Calculated properties

When CsCl-type RhSc is calculated with r2SCAN+D4, the atomic volume is 16 Å3/atom. As measured, it has a volume of 16.45 Å³/atom (diffraction).
When PrAs in Fm-3m is calculated with OFR2, the atomic volume is 27 Å3/atom. When it is measured, the volume is 26.96 Å³/atom (diffraction).
We ran optB86b-vdW on Mo3Bi2O12 in P2_1/c and found that its atomic volume is 14 Å3/atom. As measured, it has a volume of 13.99 Å³/atom (diffraction).
When Ga3Ce3Ge2O10S3 in P-62c is calculated with vdW-DF2, the atomic volume is 17 Å3/atom.
We ran vdW-DF3-opt2 on Tl2Cu2SnS4 in Ibam and found that its atomic volume is 23 Å3/atom. In the lab, it shows a volume of 22.58 Å³/atom (175 K, diffraction).
We ran PET-OMATPES (a learned potential that was trained on r2SCAN), at its own relaxed structure and not DFT's on C15 Al2Y and found that its atomic volume is 20 Å3/atom.
We ran hybrid DFT (HSE06) on Ir2EuSi2 in I4/mmm and found that its atomic volume is 17 Å3/atom. Measurements on it find a volume of 16.78 Å³/atom (diffraction).
When ThOSe in P4/nmm is calculated with hybrid DFT (HSE06), the atomic volume is 19 Å3/atom. In the lab, it shows a volume of 18.88 Å³/atom (100 K, diffraction).
We ran r2SCAN+D3 on Sn3Sc5 in P6_3/mcm and found that its atomic volume is 23 Å3/atom. In experiments on Sn3Sc5 (P63/mcm), the volume is 22.85 Å³/atom (diffraction).
We ran vdW-DF-cx on CuRb2Cl4 in Cmce and found that its atomic volume is 28 Å3/atom. Experiment gives it a volume of 28.70 Å³/atom (diffraction).
We ran r2SCAN+rVV10 on delta-Y2S3 in P2_1/m and found that its atomic volume is 24 Å3/atom. As measured, it has a volume of 23.57 Å³/atom (293 K, diffraction).
We ran revPBE+D3 on mullite-type PbAlO4B and found that its atomic volume is 12 Å3/atom. As measured, PbAlO4B (Pnma) has a volume of 11.33 Å³/atom (diffraction).